DFT results

At the r2SCAN+D3(BJ) level, MgZn2O3 (P-3m1) shows a theoretical band gap of 2.70 eV. As measured, MgZn2O3 (alloy, P63mc) has a band gap of 3.99 eV (film, optical transmission).
According to r²SCAN, Hf3V2S10 (C2/m) has a theoretical band gap of 0.00 eV.
At the DFT-LDA level, YCoSb2 (100) (P4/nmm) (8.5-Å-thick slab) shows a theoretical band gap of 0.00 eV.
According to HSE12, a slab cut parallel to the (001) plane of IrSbAs (thickness t ≈ 9 Å (ordered-cell indices)) has a theoretical band gap of 0.00 eV.
According to HSE, RuNi5 (010) (Pmmn) (7.5-Å-thick slab) has a theoretical band gap of 0.00 eV.
According to HSE, Ge2SeTe (P21/m) has a theoretical band gap of 0.50 eV.
At the HSE level, La2AgGa10 (C2/m) shows a theoretical band gap of 0.00 eV.
At the DFT-LDA level, Ba3CaO4 (Pm-3m) shows a theoretical band gap of 1.71 eV.